We ran r2SCAN+U shifted to the HSE06 gap on monoclinic BaMnNpO₅ in C2/c, monoclinic and found that its refractive index (589 nm, 14° from c) is 2.15, its refractive index n along [010] at λ = 589 nm is 2.31 and its 589 nm refractive index along an indicatrix axis inclined at 38° to a is 2.34.
We ran r2SCAN+rVV10 shifted to the HSE06 gap on monoclinic Ba₂GdCl₇ in P2₁/c, monoclinic and found that its 589 nm refractive index along an indicatrix axis inclined at 20° to a is 1.75, its refractive index n along [010] at λ = 589 nm is 1.77 and its refractive index (589 nm, 20° from c) is 1.77.
We ran r2SCAN shifted to the HSE06 gap on SrMgBe2F8 in C2/m and found that its refractive index n along [010] at λ = 589 nm is 1.37, its refractive index at 589 nm for light polarized almost perpendicular to the bc plane is 1.37 and its refractive index (589 nm, 5° from c) is 1.38.
When rhabdophane-type SmPO₄ in P6₄22, hexagonal is calculated with r2SCAN shifted to the HSE06 gap, the n_⊥c (λ = 589 nm) is 1.65 and the RI at 589 nm (along c) is 1.70.
We ran r2SCAN+rVV10 shifted to the HSE06 gap on monoclinic Ba₆P₂NBr₃ in C2/m, monoclinic and found that its n(589 nm, E ⊥ ab) is 2.53, its refractive index n along [010] at λ = 589 nm is 2.70 and its n_a(589 nm) is 2.71.
We ran r2SCAN shifted to the HSE06 gap on monoclinic ErCrO₄(OH) in P2₁/c, monoclinic and found that its 589 nm refractive index along an indicatrix axis inclined at 6° to a is 2.17, its refractive index n along [010] at λ = 589 nm is 2.19 and its refractive index at 589 nm nearly normal to the ab plane is 2.21.
When RbFe(HPO3)2 in P63mc is calculated with r2SCAN+U shifted to the HSE06 gap, the n_⊥c (λ = 589 nm) is 1.73 and the RI at 589 nm (along c) is 1.66.
When monoclinic UTe₂Cl₂ in C2/m, monoclinic is calculated with r2SCAN+rVV10 shifted to the HSE06 gap, the refractive index (589 nm, 52° from c) is 2.11, the refractive index n along [010] at λ = 589 nm is 2.59 and the 589 nm refractive index along an indicatrix axis inclined at 28° to a is 3.98.
When orthorhombic PbInBr₂F in Pmmn, orthorhombic is calculated with r2SCAN+rVV10 shifted to the HSE06 gap, the n_a(589 nm) is 2.42, the refractive index n along [010] at λ = 589 nm is 2.47 and the RI at 589 nm (along c) is 2.30.
We ran r2SCAN+rVV10 shifted to the HSE06 gap on C14H21N3OS in P-1 and found that its refractive index (589 nm, 21° from c) is 1.65, its 589 nm refractive index along an indicatrix axis inclined at 30° to a is 1.78 and its RI at 589 nm (vibration direction 35° from b) is 1.80.
We ran r2SCAN+U shifted to the HSE06 gap on Li2MnCl6 in P21/c and found that its refractive index n along [010] at λ = 589 nm is 2.34, its refractive index (589 nm, 10° from c) is 2.36 and its refractive index at 589 nm for light polarized almost perpendicular to the bc plane is 2.43.
We ran r2SCAN shifted to the HSE06 gap on LiCa2YSe4 in P2/m and found that its 589 nm refractive index along an indicatrix axis inclined at 45° to a is 2.46, its refractive index n along [010] at λ = 589 nm is 2.49 and its refractive index (589 nm, 26° from c) is 2.55.
When monoclinic V₃Si₂O₈ in Pc, monoclinic is calculated with r2SCAN+U shifted to the HSE06 gap, the refractive index n along [010] at λ = 589 nm is 2.48, the 589 nm refractive index along an indicatrix axis inclined at 18° to a is 3.25 and the refractive index (589 nm, 45° from c) is 1.95.
We ran r2SCAN+rVV10 shifted to the HSE06 gap on monoclinic C₁₆H₂₄Cl₄CuN₂ in C2, monoclinic and found that its refractive index (589 nm, 25° from c) is 1.67, its refractive index n along [010] at λ = 589 nm is 1.71 and its 589 nm refractive index along an indicatrix axis inclined at 19° to a is 1.74.
When monoclinic Na₂MgSnSe₄ in C2, monoclinic is calculated with r2SCAN+rVV10 shifted to the HSE06 gap, the refractive index n along [010] at λ = 589 nm is 2.47, the 589 nm refractive index along an indicatrix axis inclined at 3° to a is 2.49 and the refractive index at 589 nm nearly normal to the ab plane is 2.68.
We ran r2SCAN+U shifted to the HSE06 gap on monoclinic Ca₂MnIrO₆ in P2₁/m, monoclinic and found that its 589 nm refractive index along an indicatrix axis inclined at 43° to a is 1.44, its refractive index (589 nm, 45° from c) is 2.91 and its refractive index n along [010] at λ = 589 nm is 2.58.
When triclinic C₃₈H₃₄Br₂P₂Pd in P1̄, triclinic is calculated with r2SCAN+rVV10 shifted to the HSE06 gap, the RI at 589 nm (vibration direction 39° from b) is 1.91, the refractive index (589 nm, 29° from c) is 1.92 and the 589 nm refractive index along an indicatrix axis inclined at 49° to a is 1.95.
We ran r2SCAN+U shifted to the HSE06 gap on tetragonal SrMnSi₄O₁₀ in P4/ncc, tetragonal and found that its n_⊥c (λ = 589 nm) is 1.60 and its RI at 589 nm (along c) is 1.59.
When CsAgPuBr5 in C2/c is calculated with r2SCAN+rVV10 shifted to the HSE06 gap, the 589 nm refractive index along an indicatrix axis inclined at 11° to a is 1.79, the refractive index (589 nm, 30° from c) is 1.81 and the refractive index n along [010] at λ = 589 nm is 1.81.
We ran r2SCAN shifted to the HSE06 gap on monoclinic Na₃GaS₃ in P2₁/c, monoclinic and found that its refractive index n along [010] at λ = 589 nm is 2.03, its 589 nm refractive index along an indicatrix axis inclined at 51° to a is 2.05 and its refractive index (589 nm, 22° from c) is 2.06.
In the lab, PbClF (P4/nmm) shows a refractive index of 2.145 (at 589 nm, in the basal plane). In the lab, PbClF (matlockite, P4/nmm) shows a refractive index of 1.994 (single crystal, at 656.3 nm, along c, prism method). When orthorhombic PbClF in Pnma, orthorhombic is calculated with r2SCAN shifted to the HSE06 gap, the n_a(589 nm) is 2.10, the refractive index n along [010] at λ = 589 nm is 2.11 and the RI at 589 nm (along c) is 2.08.
When K3Pm3ZrS8 in R-3m is calculated with r2SCAN+rVV10 shifted to the HSE06 gap, the n_⊥c (λ = 589 nm) is 2.45 and the RI at 589 nm (along c) is 2.22.
We ran r2SCAN shifted to the HSE06 gap on monoclinic FrNb(PO₄)₂ in C2/m, monoclinic and found that its refractive index (589 nm, 25° from c) is 1.76, its refractive index n along [010] at λ = 589 nm is 1.77 and its 589 nm refractive index along an indicatrix axis inclined at 28° to a is 1.80.
When monoclinic C₁₁H₁₀O₃N₂S in Cm, monoclinic is calculated with r2SCAN+rVV10 shifted to the HSE06 gap, the refractive index n along [010] at λ = 589 nm is 1.72, the refractive index (589 nm, 33° from c) is 1.75 and the 589 nm refractive index along an indicatrix axis inclined at 38° to a is 1.80.